Calculated properties

[r2SCAN+U] Li5Cr3O8 [F222]: E_form = -2.26 eV atom⁻¹
[HSE06] Y2ScRhSe6 [P21/c]: calculated minimum direct band gap = 1.11 eV
[r2SCAN+rVV10] KMnSbF6 [C2/m]: volume = 17.8 Å^3/atom
[r2SCAN+rVV10] NiCrO3 [P21/c]: total magnetic moment per atom = 0.00 Bohr magnetons per atom
[r²SCAN] LiCa2AlGe2 [Pmc21]: volume = 21.2 Å^3/atom
[r²SCAN] Co4Be3As [Cmmm]: calculated bandgap = 0.00 eV
[r²SCAN] Cr4OS5 [C2]: total magnetic moment per atom = 0.00 Bohr magnetons per atom
[r²SCAN] YNi4As2 [P42/mnm]: volume = 13.9 Å^3/atom
[r²SCAN] Pb2Cu2F15 [P321]: E_form = -1.68 eV atom⁻¹
[r²SCAN] wurtzite-stannite Ag2HgSnSe4: volume = 28.2 Å^3/atom [experiment: volume = 27.13 Å³/atom (diffraction)]
[r²SCAN] TiGaGe [I41/amd]: density ρ = 6.65 g/cc, energy relative to competing phases = 80 meV/atom, E_coh = 4.19 eV atom⁻¹, total DOS at the Fermi energy = 0.27 per eV per atom
[r²SCAN] Na5BaBi2 [I41/amd]: total magnetic moment per atom = 0.00 Bohr magnetons per atom
[r²SCAN] La2NiFeO6 [R-3]: site magnetic moment (max.) = 3.72 Bohr magnetons, Js = 0.10 T, modulus of the electron spin polarization P(EF) = 100 %, ferromagnetic stabilization energy relative to the lowest competing magnetic order = -37 meV per magnetic atom
[a learned potential, in random cells that it relaxed and DFT didn't] BaPtGe3 [I4mm], pair: Ge Pt: E_ord (MLIP energies, cells relaxed with the MLIP and not DFT) = 184 meV/atom
[r2SCAN+D4] (SCl2)(POCl3) [P1]: total magnetic moment per atom = 0.00 Bohr magnetons per atom
[PBE] EuSO4 (europous sulfate) [Cmcm]: total magnetic moment per atom = 1.17 Bohr magnetons per atom